First-principles data

As measured, Ag2Y (I4/mmm) has a formation enthalpy of -79.8 kJ/mol (high-temperature direct synthesis calorimetry). When Ag2Y in I4/mmm (using the r²SCAN-relaxed structure) is calculated with RPA, the heat of formation is -0.32 eV per atom.
When CsGdHgSe3 in Cmcm is calculated with r2SCANh, the heat of formation is -1.48 eV per atom.